Zr2Re3Co (#166) by r2SCAN -> average volume per atom 17 Å^3/atom
PbP2O6 (#2) by r2SCAN+rVV10 -> average volume per atom 14 Å^3/atom [measured: PbP2O6 (P21/c): volume 13.91 Å³/atom (diffraction)]
LuMgAu2 (#225) by r2SCAN -> average volume per atom 20 Å^3/atom
Tl2PdCl6 (#225) by r2SCAN -> average volume per atom 26 Å^3/atom
CsRaBiThO6 (#216) by r2SCAN -> average volume per atom 17 Å^3/atom
NaCuTe (#129) by r2SCAN+rVV10 -> average volume per atom 22 Å^3/atom [measured: volume 22.73 Å³/atom (diffraction)]
1T-TaTe2 (P-3m1) by r2SCAN+rVV10 -> average volume per atom 27 Å^3/atom [measured: TaTe2 (C2/m): volume 26.32 Å³/atom (diffraction)]
Na2LiVO4 (I-42m) by r2SCAN -> average volume per atom 13 Å^3/atom